- Hg8Zn3ReTe12 (P1): r2SCAN+rVV10 (remark: the magnetic order is undecided) highest magnetic moment on any atom 0.21 Bohr magnetons, J_s 0.00 T, unsigned degree of spin polarisation at E_F 0.00 %, energy advantage of parallel spin alignment over the best alternative arrangement -2 meV per magnetic atom
- RuTaO4 (I41md): r2SCANh highest magnetic moment on any atom 0.59 Bohr magnetons, J_s 0.00 T, energy advantage of parallel spin alignment over the best alternative arrangement -5 meV per magnetic atom
- FeVSbO6 (P42nm): DFT-HSE06 highest magnetic moment on any atom 4.05 Bohr magnetons, J_s 0.00 T, energy advantage of parallel spin alignment over the best alternative arrangement -23 meV per magnetic atom
- FeCo5Al4 (R-3m): DFT-r2SCAN highest magnetic moment on any atom 3.01 Bohr magnetons, J_s 0.00 T, unsigned degree of spin polarisation at E_F 0.00 %, energy advantage of parallel spin alignment over the best alternative arrangement -4 meV per magnetic atom
- FeRh7 (P4332): DFT-r2SCAN highest magnetic moment on any atom 3.33 Bohr magnetons, J_s 0.00 T, unsigned degree of spin polarisation at E_F 0.00 %, energy advantage of parallel spin alignment over the best alternative arrangement -56 meV per magnetic atom
- neptunyl difluoride (R-3m): r2SCAN+rVV10 (remark: the magnetic order is undecided) highest magnetic moment on any atom 0.75 Bohr magnetons, J_s 0.00 T
- Tl16Hg7TaTe16 (P1): r2SCAN+rVV10 highest magnetic moment on any atom 0.39 Bohr magnetons, J_s 0.00 T, energy advantage of parallel spin alignment over the best alternative arrangement -11 meV per magnetic atom
- FeGaSi (I4mm): DFT-r2SCAN highest magnetic moment on any atom 1.44 Bohr magnetons, J_s 0.00 T, unsigned degree of spin polarisation at E_F 0.00 %, energy advantage of parallel spin alignment over the best alternative arrangement -13 meV per magnetic atom
- V2In (P4/nmm): DFT-r2SCAN highest magnetic moment on any atom 1.54 Bohr magnetons, J_s 0.00 T, unsigned degree of spin polarisation at E_F 0.00 %
- L12 CrPd3: DFT-r2SCAN highest magnetic moment on any atom 3.43 Bohr magnetons, J_s 0.00 T, unsigned degree of spin polarisation at E_F 0.00 %, energy advantage of parallel spin alignment over the best alternative arrangement -141 meV per magnetic atom
- GdOCl (P4/nmm): DFT-r2SCAN highest magnetic moment on any atom 6.86 Bohr magnetons, J_s 0.00 T, energy advantage of parallel spin alignment over the best alternative arrangement -4.4 meV per magnetic atom
- ZnCo16Ge7O32 (Cm): DFT-HSE06 highest magnetic moment on any atom 2.99 Bohr magnetons, J_s 1.01 T, energy advantage of parallel spin alignment over the best alternative arrangement 2 meV per magnetic atom
- Ca5MnO6 (C2/m): r2SCANh highest magnetic moment on any atom 4.35 Bohr magnetons, J_s 0.00 T, energy advantage of parallel spin alignment over the best alternative arrangement -3 meV per magnetic atom
- Zr10MnBi5 (I422): DFT-r2SCAN highest magnetic moment on any atom 3.77 Bohr magnetons, J_s 0.00 T, unsigned degree of spin polarisation at E_F 0.00 %, energy advantage of parallel spin alignment over the best alternative arrangement -21 meV per magnetic atom
- murdochite-type Ni6MnO8: DFT-r2SCAN (remark: the magnetic order is undecided) highest magnetic moment on any atom 2.55 Bohr magnetons, J_s 0.25 T, energy advantage of parallel spin alignment over the best alternative arrangement -144 meV per magnetic atom
- schafarzikite-type NiSb2O4: r2SCAN+U highest magnetic moment on any atom 1.70 Bohr magnetons, J_s 0.00 T, energy advantage of parallel spin alignment over the best alternative arrangement -6 meV per magnetic atom
- NiGa14AlO24 (P1): DFT-r2SCAN (remark: the magnetic order is undecided) highest magnetic moment on any atom 1.98 Bohr magnetons, J_s 0.08 T, energy advantage of parallel spin alignment over the best alternative arrangement 0.0 meV per magnetic atom
- Ac3CoO6 (P21/c): r2SCAN+U highest magnetic moment on any atom 3.01 Bohr magnetons, J_s 0.00 T, energy advantage of parallel spin alignment over the best alternative arrangement -7 meV per magnetic atom
- Mo12CrSi23 (P1): DFT-r2SCAN highest magnetic moment on any atom 2.92 Bohr magnetons, J_s 0.07 T, unsigned degree of spin polarisation at E_F 38 %, energy advantage of parallel spin alignment over the best alternative arrangement 6 meV per magnetic atom
- Li2CuF4 (Pc): DFT-r2SCAN highest magnetic moment on any atom 0.77 Bohr magnetons, J_s 0.00 T, energy advantage of parallel spin alignment over the best alternative arrangement -1 meV per magnetic atom
- Sc3VO6 (R-3): DFT-r2SCAN (remark: the magnetic order is undecided) highest magnetic moment on any atom 1.52 Bohr magnetons, J_s 0.20 T, energy advantage of parallel spin alignment over the best alternative arrangement 1 meV per magnetic atom
- Zr5Zn4 (P63/mcm): DFT-r2SCAN highest magnetic moment on any atom 0.35 Bohr magnetons, J_s 0.00 T, unsigned degree of spin polarisation at E_F 0.00 %, energy advantage of parallel spin alignment over the best alternative arrangement -4 meV per magnetic atom
- ZrMnP (Pnma): DFT-r2SCAN (remark: the magnetic order is undecided) highest magnetic moment on any atom 2.49 Bohr magnetons, J_s 0.55 T, unsigned degree of spin polarisation at E_F 29 %, energy advantage of parallel spin alignment over the best alternative arrangement 3 meV per magnetic atom [measured: saturation moment per atom = 0.6333 μB (orthorhombic TiNiSi-type, single crystal, 50 K, magnetometry)]
- Ti10Sn3Sb3 (P-62m): DFT-r2SCAN highest magnetic moment on any atom 0.43 Bohr magnetons, J_s 0.09 T, unsigned degree of spin polarisation at E_F 1 %, energy advantage of parallel spin alignment over the best alternative arrangement 11 meV per magnetic atom